rhombohedral Cd4Se3Te (space group R-3m)
functional: PBEsol
V/N: 23.5 Å^3/atom

CuAu-ordered AsGa2Sb, +1.5% uniaxial strain along [001]
functional: MACE-MPA-0 (machine-learned potential)
V/N: 26.8 Å^3/atom

α-N4Si3
functional: PBEsol
cell parameter a: 7.771 Å
c-axis lattice parameter: 5.633 Å
ρ: 3.163 g/cm3
mean nearest-neighbour (NN) spacing: 1.731 Å
closest interatomic contact involving silicon: 1.726 Å
measured: a = 7.753, c = 5.618 Å (α, X-ray diffraction), density = 3.18 g/cm³ (α hexagonal, theoretical density)

orthorhombic CNTaV (space group Pmm2), +1.5% uniaxial strain along [100]
functional: PBE
V/N: 10.2 Å^3/atom

tetragonal BiClO
functional: PBEsol
V/N: 18.4 Å^3/atom
measured: volume = 18.59 Å³/atom (diffraction)

hexagonal Se4SnW (space group P-6m2)
functional: LDA
V/N: 22.0 Å^3/atom

tetragonal AsIn2P (space group P-4m2), +1.2% biaxial strain in the (001) plane
functional: GFN1-xTB (tight binding)
strain energy per atom: 1.452 meV/atom
average in-plane stress (tensile positive): 0.711 GPa

tetragonal MnO2 (space group P42nm), +3% biaxial strain in the (001) plane
functional: PBE
maximum local spin moment: 2.248 μB
strain energy per atom: 18.25 meV/atom
average in-plane stress (tensile positive): 9.868 GPa
measured: unstrained MnO2 (rutile, P42/mnm): ordered moment = 2.34 μB (for Mn, neutron scattering)

cubic BiLi3, -1.5% uniaxial strain along [111]
functional: PBE+D3(BJ)
calculated energy gap: 0.31 eV
measured: unstrained BiLi3 (Fm-3m): band gap = 0.7 eV (thermal gap)

rhombohedral GaN7Sc3Y3 (space group R3m)
functional: PBE
ρ: 5.346 g/cm3
mean nearest-neighbour (NN) spacing: 2.306 Å
cell parameter a: 3.310 Å
c-axis lattice parameter: 55.90 Å
average of the 6 shortest interatomic distances from the Ga site: 2.243 Å

hexagonal Fe2Pd (space group P-6m2)
functional: PBEsol
remark: doubtful
V/N: 12.7 Å^3/atom

ZnS (space group P3m1), +2.4% uniaxial strain along [1-100]
functional: r²SCAN
cell parameter a: 3.870 Å
c-axis lattice parameter: 30.98 Å
ρ: 4.096 g/cm3
mean nearest-neighbour (NN) spacing: 2.336 Å
min. S–1NN distance: 2.334 Å
maximum first-shell bond length around sulfur: 2.356 Å
measured: unstrained ZnS (wurtzite, P63mc): density = 4.1 g/cm³ (synthetic)

4H-Ge (space group P63/mmc), +4.5% biaxial strain in the (0001) plane, other dimensions held
functional: Tersoff (force field)
strain energy per atom: 50.15 meV/atom
average in-plane stress (tensile positive): 7.120 GPa

orthorhombic GeO4Si (space group Cmmm), +0.75% biaxial strain in the (001) plane
functional: PBE0@PBE
calculated energy gap: 5.18 eV

tetragonal O5Ta2 (space group I4/mmm), at 3 GPa
functional: PBEsol
calculated energy gap: 1.63 eV
measured: O5Ta2 (phase not stated): band gap = 4.0 eV (n-type)

La2NiZnO6 (space group R-3), -1.5% uniaxial strain along [0001]
functional: PBEsol
V/N: 11.3 Å^3/atom